Calculated properties

1. ScHfZr₂N (No. 123): GGA-PBEsol (remark: without LO-TO splitting) top optical phonon 517 cm⁻¹
2. K2NiF4-type Ba2RuO4 (I4/mmm): HSE (remark: without LO-TO splitting) top optical phonon 578 cm⁻¹
3. Ta8Al (I4/mmm), -0.5% biaxial strain in the (001) plane: GGA-PBEsol (remark: without LO-TO splitting) top optical phonon 306 cm⁻¹
4. Cd3HgZn3Te7 (R3m): Stillinger-Weber (force field) (remark: without LO-TO splitting) top optical phonon 267 cm⁻¹
5. Nb₄PdAg (No. 65): MACE-MPA-0 (machine-learned potential) (remark: without LO-TO splitting) top optical phonon 194 cm⁻¹
6. Sr₆ZrO₈ (No. 225): PET-OMAD-S (machine-learned potential) (remark: without LO-TO splitting) top optical phonon 549 cm⁻¹
7. Co₂ZrGe₂ (No. 139), -0.8% biaxial strain in the (110) plane: GGA-PBEsol (remark: without LO-TO splitting) top optical phonon 345 cm⁻¹
8. ordered Ga₀.₆Al₀.₄P₀.₄Sb₀.₆ (No. 160): GGA-PBEsol (remark: without LO-TO splitting) top optical phonon 412 cm⁻¹
9. CdO (No. 225), -0.75% biaxial strain in the (110) plane: rev-vdW-DF2 (remark: without LO-TO splitting) top optical phonon 278 cm⁻¹ [experiment: unstrained CdO (rocksalt, Fm-3m): highest zone-centre phonon = 262 cm⁻¹ (infrared measurements)]
10. CdTiSO₆ (No. 149): B3LYP (remark: without LO-TO splitting) top optical phonon 763 cm⁻¹
11. WTiSi₂C₄ (No. 156): r²SCAN (remark: without LO-TO splitting) top optical phonon 859 cm⁻¹
12. Ca2SnF8 (C2/m), on the lattice of Sr2SnF8: SevenNet-0 (machine-learned potential) (remark: without LO-TO splitting) top optical phonon 527 cm⁻¹
13. MoCo (No. 123), +2% biaxial strain in the (001) plane, other dimensions held: HSE (remark: without LO-TO splitting) top optical phonon 231 cm⁻¹
14. V7Ge (Pm-3): GGA-PBEsol (remark: without LO-TO splitting) top optical phonon 318 cm⁻¹
15. Na2SnCd2Te4 (C2/m): HSE (remark: without LO-TO splitting) top optical phonon 165 cm⁻¹
16. Sn₄F₄I₃Br (No. 8): r2SCAN+rVV10 (remark: without LO-TO splitting) top optical phonon 345 cm⁻¹